First-principles data

Q: What does GGA-PBEsol give for GePtZr (F-43m, cubic)?
A: The V/N is 19.2 A^3/atom.
In experiments on GePtZr (Pnma), the volume is 16.91 Å³/atom (295 K, diffraction).

Task: estimate the r²SCAN result for MgSe2Zn (R3m, rhombohedral) (biaxial ε_∥ = -1.2%, (0001) plane).
Answer: V/N 24.1 A^3/atom

Task: estimate the GGA-PBEsol result for AsFLaRh (P4/nmm, tetragonal).
Answer: V/N 17.3 A^3/atom

Q: What does r²SCAN+D3(BJ) give for Hf2N2Se (Immm, orthorhombic)?
A: The V/N is 17.3 A^3/atom.

Q: What does mBEEF give for Be4SeTe3 (P-4m2, tetragonal)?
A: The V/N is 21.0 A^3/atom.

Task: estimate the PET-OMat-S (machine-learned potential) result for Ge4SSeTe2 (R3m, rhombohedral) (biaxial ε_∥ = -1.5%, (0001) plane).
Answer: V/N 25.2 A^3/atom

Q: What does r²SCAN give for AgCuAl3 (I4mm)?
A: The V/N is 15.1 A^3/atom.

Task: estimate the N12 result for Ag5AuHf6 (Cmm2, orthorhombic).
Answer: V/N 18.9 A^3/atom

Q: What does r²SCAN-L give for NbSi (Pnma, orthorhombic)?
A: The V/N is 15.4 A^3/atom.

Task: estimate the rVV10 result for AsIMgSr (R-3m, rhombohedral).
Answer: V/N 32.3 A^3/atom

Q: What does rSCAN give for Cd3HgSTe3 (Pm, monoclinic)?
A: The V/N is 32.7 A^3/atom.

Task: estimate the GGA-PBEsol result for Fe4PdPt3 (I4/mmm, tetragonal).
Answer: V/N 13.4 A^3/atom

Q: What does GGA-PBEsol give for BeCdS4Zn2 (R3m, rhombohedral)?
A: The V/N is 19.2 A^3/atom.

Task: estimate the GGA-PBEsol result for ScHfN (P-6m2).
Answer: V/N 15.1 A^3/atom

Q: What does PET-OMat-S (machine-learned potential) give for NSc2TiZn (P4/mmm, tetragonal)?
A: The V/N is 16.0 A^3/atom.

Task: estimate the rSCAN result for BrCdF2K (P4/mmm, tetragonal).
Answer: V/N 21.8 A^3/atom

Task: estimate the r²SCAN+SOC result for Ag2Al6Cu (P-3m1, trigonal).
Answer: V/N 17.5 A^3/atom

Q: What does DFT-LDA give for CuAu-ordered CuInS2 (P-4m2, tetragonal) (biaxial ε_∥ = -1.5%, (110) plane)?
A: The V/N is 20.1 A^3/atom.
Experiment gives unstrained CuInS2 (I-42d) a volume of 21.22 Å³/atom (diffraction).

Task: estimate the HSE result for Al2N3Sc (P-6m2, hexagonal) (-1.5% strain applied along the [1-100] axis).
Answer: V/N 11.0 A^3/atom

Task: estimate the rev-vdW-DF2 result for C3NbTa3W2 (P3m1, trigonal).
Answer: V/N 13.3 A^3/atom

Task: estimate the optB88-vdW result for ThSi2-type YSi2 (I41/amd).
Answer: V/N 19.4 A^3/atom
Measurements on YSi2 (P6/mmm) find a volume of 17.53 Å³/atom (diffraction).

Q: What does r²SCAN give for CsScS2 (P63/mmc)?
A: The V/N is 26.0 A^3/atom.

Q: What does GGA-PBEsol give for GeMg2O10Si3 (P-1, triclinic)?
A: The V/N is 10.1 A^3/atom.

Task: estimate the r²SCAN+rVV10 result for Cd4S2SeTe (I-4m2, tetragonal) (at 1.5 GPa).
Answer: V/N 22.2 A^3/atom